Computed values

NaAgTe (Pnma) by r2SCAN+rVV10 => volume 24.7 Å³/atom
Li2TlAlS4 (I-4) by DFT-HSE06 => volume 21.6 Å³/atom
Li2PdAl (F-43m) by DFT-r2SCAN => volume 13.9 Å³/atom; vs experimental value: volume = 13.72 Å³/atom (diffraction)
Rb7Au3O2 (I4/mmm) by r2SCAN+rVV10 => volume 34.1 Å³/atom